| Compound | Symmetry | System | Functional | Remark | Highest Γ-point phonon frequency [cm⁻¹] | lab value |
|---|---|---|---|---|---|---|
| trigonal TiZrHfBa3O9 | No. 156 | under biaxial strain of +2% in the (0001) plane, other dimensions fixed | PET-OMat-S+D3(BJ) (machine-learned potential) | without LO-TO splitting | 729 | - |
| tetragonal ordered Zr3ZnAl0.5In1.5 | No. 107 | - | DFT-PBEsol | without LO-TO splitting | 269 | - |
| YScPd2 | Fm-3m | - | vdW-DF3-opt2 | without LO-TO splitting | 204 | - |
| tetragonal ZnAgCu2 | No. 123 | - | hybrid DFT (HSE06) | doubtful: it relaxed to a cell whose proportions differ from the given one's by over 8%; without LO-TO splitting | 194 | - |
| trigonal ScRb2CsP2O8 | No. 164 | - | SevenNet-l3i5 (machine-learned potential) | without LO-TO splitting | 1078 | - |
| rhombohedral ordered Ga0.4Al0.6As | No. 160 | - | DFT (r2SCAN) | without LO-TO splitting | 386 | - |
| LaRu2SiAs | I4mm | at 2 GPa | hybrid DFT (HSE06) | without LO-TO splitting | 383 | - |
| monoclinic Pd2ScAg2 | No. 12 | - | DFT-PBEsol | without LO-TO splitting | 226 | - |
| cubic BaF2 | Fm-3m | -0.8% biaxial strain in the (110) plane | PET-OMat-S (machine-learned potential) | without LO-TO splitting | 242 | unstrained BaF2 (fluorite, Fm-3m): highest zone-centre phonon 240.9 cm⁻¹ (single crystal, 300 K, Raman spectroscopy) |
| rhombohedral In4HgP4Se | No. 160 | - | DFT (r2SCAN) | without LO-TO splitting | 328 | - |
| tetragonal Zn3Zr2Nb | No. 123 | - | DFT-PBEsol | without LO-TO splitting | 211 | - |
| TaPd2Pt | P4/mmm | on the lattice of VPd2Pt | DFT-PBEsol | without LO-TO splitting | 234 | - |
| MgCdPt2In2 | P-4m2 | +2% biaxial strain in the (001) plane | PET-OMAD-S (machine-learned potential) | without LO-TO splitting | 244 | - |
| monoclinic ordered HfS1.5Se0.5 | No. 6 | -1.5% isotropic strain within the (100) plane | PET-MAD-S 1.6+D3(BJ) (machine-learned potential) | without LO-TO splitting | 327 | - |
| tetragonal CdMnV | No. 107 | - | MACE-MPA-0 (machine-learned potential) | without LO-TO splitting | 197 | - |
| MgZn2Te3 | Cmc21 | - | DFT (r2SCAN) | without LO-TO splitting | 250 | - |